Simulation summary

Formula & Space group & Case & Theory & Remark & Result & lab value \\
\hline
Sc2ZrGaN & P4/mmm & - & DFT-PBEsol & - & lowest optical phonon at the zone centre (negative if imaginary) 138.6 cm⁻¹ & - \\
CaMgAg4Se8 & I-4 & - & DFT (LDA) & doubtful: the cell and its end members may not have kept one structure & energy of mixing from CaAg2Se4 and MgAg2Se4 in the I41/a structure 0.645 meV/atom & - \\
ScVO4 & P2/c & -1.6% uniaxial strain along [010] & hybrid DFT (HSE06) & - & theoretical smallest direct gap 3.563 eV & unstrained ScVO4 (I41/amd): optical gap 3.49 eV (77 K, lowest band of the luminescence excitation spectrum) \\
AgAlTe2 & P42/m & - & MACE-MPA-0 (machine-learned potential) & - & shear modulus (Hill average) 4.67 GPa; Young's modulus (Hill average) 12.10 GPa; elastic constant C11 19.44 GPa; elastic constant C12 5.04 GPa; elastic constant C13 3.56 GPa; elastic constant C33 26.23 GPa & - \\